Computed values

Within r²SCAN+rVV10, without spin-orbit coupling, at 300 K, magnesium gallium selenide (Mg4Ga6Se13) in I-43m is found to have a density-of-states mass of the electrons of 0.20 mₑ and a density-of-states mass of the holes of 5.59 mₑ.
Na incorporated on the Hg sublattice in ordered HgSn0.5Si0.5P2 in I-4 was studied in a hydrogen-like model (on r²SCAN's band mass) (remark: a hydrogen-like estimate), where its defect's deepest level, from the nearer band edge equals 0.02 eV and its dopant acceptor level above the valence-band top equals 0.02 eV.
molybdenum telluride (MoTe) in P63/m was studied in r2SCAN, where its volume equals 29.1 Å³/atom.
Within r²SCAN+rVV10, a (001)-oriented surface of La2PbSb3Se2 in C2/m is found to have a surface energy of 0.28 J/m2.
Within r2SCAN, a (110)-oriented surface of zirconium telluride (Zr5Te4) in I4/m is found to have a work function of 3.57 eV.
Within r²SCANh, ordered Mg0.8Cd0.2O in P21/m is found to have an energy of formation of -2.53 eV/atom.
Within the study of a defect (r²SCAN, against HSE06's band edges), Be incorporated on the B sublattice in SrB5C2N2H3 in Pc is found to have a dopant's formation energy in mid-gap of 0.98 eV.
TaNiBe in Imma was studied in r2SCAN, where its largest atomic moment equals 0.39 μB, its magnetisation equals 0.27 T, its size of the spin polarisation at Fermi level equals 12 % and its lead of parallel spins over the best other order equals 12.1 meV per magnetic atom.
Within r2SCAN, cubic perovskite KUO3 is found to have a density of 6.77 g/cm³, an energy above competing phases of -68 meV/atom and a cohesive energy of 6.17 eV/atom.
Within MS2, Sr7Mg5Si8O28 in Cm is found to have a volume of 13.5 Å³/atom.
Y4Zr5W2C8 in C2/m was studied in r2SCAN, where its energy of formation equals -0.63 eV/atom.
Within r²SCAN+rVV10, Ag2SnSe2S in Cmc21 is found to have an energy of formation of -0.27 eV/atom.
A (201)-oriented surface of Ga5O6N in C2/m was studied in r²SCAN+rVV10, where its surface energy equals 1.39 J/m2.
Within r2SCAN, SiO2 in P6222 is found to have a volume of 13.7 Å³/atom. In the lab, it shows a volume of 13.23 Å³/atom (diffraction).
Within r2SCAN, Hf2Re3Al in P63/mmc is found to have a volume of 16.9 Å³/atom.
Within HSE06, Y3In2Al3O12 in Ia-3d is found to have a calculated least direct gap of 5.45 eV.
SrCd2As6O18 in R-3m was studied in r²SCAN+rVV10, where its volume equals 11.4 Å³/atom.
Within HSE06, BeSi4O9 in Cc is found to have a volume of 13.6 Å³/atom.
Within HSE06, as a correction to r²SCAN+rVV10, a (010)-oriented surface of KMo2O4F5 in Pnma is found to have an ionisation energy by HSE06 of 10.08 eV and an electron affinity by HSE06 at the most stable face of 5.38 eV.
A (001)-oriented surface of calcium yttrium aluminum silicide (CaYAlSi) in Amm2 was studied in PBEsol, where its surface energy equals 0.73 J/m2.
Within r2SCAN, a (21-30)-oriented surface of Sc2CO in P-6m2 is found to have a surface energy of 1.37 J/m2.
A H interstitial in manganese iron silicide (MnFe2Si3) in Cmmm was studied in r2SCAN, where its binding energy of one added H atom equals -1.19 eV, its volume that one added H atom takes up equals 4.2 Å³ and its change of the cell's net moment with one H atom added equals -0.84 μB.
barium lanthanum antimonide (BaLa2Sb2) in P4/mbm was studied in r2SCAN, where its density equals 6.16 g/cm³, its energy above competing phases equals 115 meV/atom, its cohesive energy equals 4.17 eV/atom and its states at Fermi level equals 0.77 per eV per atom.
mercury aluminum boride (HgAl8B14) in P-6m2 was studied in r2SCAN, where its density equals 4.36 g/cm³, its energy above competing phases equals 52 meV/atom, its cohesive energy equals 5.04 eV/atom and its states at Fermi level equals 0.14 per eV per atom.
rubidium scandium sulfide (Rb3Sc8S12) in P2/m was studied in r²SCAN+rVV10, where its density equals 3.21 g/cm³, its energy above competing phases equals 33 meV/atom, its cohesive energy equals 5.28 eV/atom and its states at Fermi level equals 0.29 per eV per atom.
Within r2SCAN, a (010)-oriented surface of potassium iridium platinum germanide (K2Ir2PtGe3) in Cmcm is found to have a surface energy of 0.24 J/m2.
tantalum tungsten germanide (Ta5W17Ge2) in P4mm was studied in r2SCAN, where its density equals 17.83 g/cm³, its cohesive energy equals 7.60 eV/atom and its states at Fermi level equals 0.515 per eV per atom.
Tl2ZnB2O5 in P-1 was studied in r2SCAN, where its volume equals 15.4 Å³/atom.
Within r2SCAN, Na2Li2ZnTeO6 in Fddd is found to have a bulk modulus of 68 GPa.
A (001)-oriented surface of gallium tin tantalum sulfide (Ga4Sn3Ta3S20) in P1 was studied in r2SCAN (remark: may be polar), where its surface energy equals 0.13 J/m2.
Within the study of a defect (r²SCAN+rVV10, against HSE06's band edges), interstitial H in ZnBeTe2 in I-42d is found to have a defect's formation energy in mid-gap, under the growth that favours it of 1.81 eV.
Within r2SCAN, strontium yttrium zinc sulfide (SrY11Zn2S10) in P21/m is found to have a surface energy of the lowest termination of the easiest face of 0.71 J/m² and a work function of the lowest termination of the easiest face of 2.68 eV.